Simulation summary

tetragonal SiGeO4 (I-4m2) was studied in HSE06, where its calculated band gap equals 5.6 eV.

orthorhombic Zr3SiSe (Cmcm) was studied in HISS, where its calculated band gap equals 0.0 eV.

Within PBEsol, ZnSiN2 (R-3m) (remark: doubtful) is found to have a formation energy of -0.5 eV/atom.

Rb2Li2MgZnSe4 (C222) was studied in r2SCAN, where its formation energy equals -1.4 eV/atom.

tetragonal In2Co2Sr (I4/mmm) (on the lattice of SrIr2In2) was studied in PBEsol, where its mean distance to the nearest neighbour equals 2.678 Å and its mean distance from the Co site to its 5 nearest neighbours equals 2.664 Å.

Within r2SCAN, LaPt2Sn2 (I4/mmm) is found to have a resistivity at 300 K of 16 μΩ cm.

Within r2SCAN+SOC, tetragonal Pt4Ti3 (I4/mmm) (+0.8% uniaxial strain along [100]) is found to have a density of states within about 0.2 eV of the Fermi level of 0.709 states/eV per atom.

Within PBE0, Ba2SbBr (R-3m) is found to have a calculated band gap of 2.2 eV.

Within r2SCAN, monoclinic PbSnGe4S2Te4 (Cm) (+3% biaxial strain in the (001) plane, other dimensions held) is found to have a lowest optical phonon at the zone centre (negative if imaginary) of 32.65 cm⁻¹.

Within MS-PBEl, tetragonal Cd2Rb2F4BrCl (I4mm) is found to have a volume of 26 Å³/atom.

triclinic Hf3STe3Se2 (P1) was studied in r2SCAN+D3(BJ), where its calculated band gap equals 0.2 eV.

orthorhombic MoYN3 (Ama2) was studied in r2SCAN, where its lattice constant a equals 3.741 Å, its lattice constant b equals 14.45 Å, its lattice constant c equals 5.405 Å, its density equals 5.157 g/cm³ and its mean distance to the nearest neighbour equals 1.943 Å.

Within PBEsol, CsRbCd2P2 (P-3m1) is found to have an electron effective mass of 0.04 m_e.

Within PBEsol, Zr6Al3CN2 (C2/m) is found to have a bulk modulus of 140 GPa.

Within PBEsol, tetragonal CdCaK2Sb2 (P-4m2) (+1.2% uniaxial strain along [100]) is found to have an energy relative to the unstrained cell of 0.630 meV/atom and a uniaxial stress, positive in tension of 0.500 GPa.

Within rVV10, monoclinic Bi2ScAsSe4Te2 (Cm) is found to have an electron effective mass of 0.29 m_e.

PbPtO4 (P2/m) was studied in PBEsol, where its density equals 10.49 g/cm³, its mean distance to the nearest neighbour equals 2.024 Å, its lattice constant a equals 4.754 Å, its lattice constant b equals 3.263 Å, its lattice constant c equals 4.759 Å and its β of the conventional cell equals 91.63 °.

trigonal MoNbGe2 (P3m1) was studied in HSE06, where its formation energy equals -0.2 eV/atom.

cadmium(II) telluride (CdTe) (+2% biaxial strain in the (110) plane, other dimensions held) was studied in r2SCAN, where its energy relative to the unstrained cell equals 7.810 meV/atom and its mean in-plane stress, positive in tension equals 1.694 GPa.

orthorhombic Sn3Fe3Ru3TiHf2 (Imm2) was studied in r2SCAN, where its density equals 11.18 g/cm³, its mean distance to the nearest neighbour equals 2.680 Å, its lattice constant a equals 4.418 Å, its lattice constant b equals 13.25 Å, its lattice constant c equals 6.249 Å and its mean distance from the Sn site to its first shell of neighbours equals 2.846 Å.

orthorhombic ScBa2AsS3O3 (Fmm2) was studied in rVV10 (remark: doubtful: it includes the strain energy of another functional's geometry), where its energy of mixing from Ba2ScAsO6 and Ba2ScAsS6 in the Fm-3m structure equals 167.8 meV/atom.

Within rVV10, monoclinic Ga2PdS4 (C2/m) (on the lattice of FeGa2S4) is found to have a mean distance to the nearest neighbour of 2.310 Å and a mean distance from the Pd site to its 6 nearest neighbours of 2.463 Å.

Within r2SCAN+rVV10, ReSSe (C2/m) is found to have a volume of 18 Å³/atom.

Within WC, Ga5AlP4As2 (P3m1) is found to have a volume of 22 Å³/atom.

Within LDA (VWN), 3R-niobium disulphide (+1% biaxial strain in the (0001) plane, other dimensions held) is found to have a calculated band gap of 0.0 eV. In the lab, unstrained NbS2 (P63/mmc) shows a band gap of 0 eV (a metal, no gap).

Within PET-OMat-S (machine-learned potential), rhombohedral Al2PtBa (R3m) is found to have a lowest optical phonon at the zone centre (negative if imaginary) of 55.45 cm⁻¹.

orthorhombic aluminium arsenate (AlAsO4) (Cmcm) was studied in r2SCAN, where its formation energy equals -2.1 eV/atom. Measurements on AlAsO4 (P3121) find a formation enthalpy of -1431.1 kJ/mol (298.15 K).

Within r2SCAN, tetragonal barium aluminum niobate (Ba2AlNbO6) (P4/mmm) is found to have a volume of 13 Å³/atom.

orthorhombic Ag5Co (Cmmm) was studied in PBEsol+DMFT (remark: not the ground state), where its largest lasting moment of a d shell in the paramagnet equals 1.877 μB and its largest instantaneous moment of a d shell equals 1.953 μB.

orthorhombic InAgPdPt (Pmmm) was studied in HSE06, where its volume equals 17 Å³/atom.

orthorhombic Sn3PbTe3Se (Amm2) was studied in SG4 (remark: doubtful: the cells may differ in a second way, such as a distortion that only some of them made, so their differences needn't come from the stated change), where its highest zone-centre vibration of the computed cell equals 128.7 cm⁻¹.

spinel MgV2O4 (Fd-3m) (+3% biaxial strain in the (001) plane, other dimensions held) was studied in PBEsol (remark: not the ground state), where its calculated band gap equals 0.0 eV.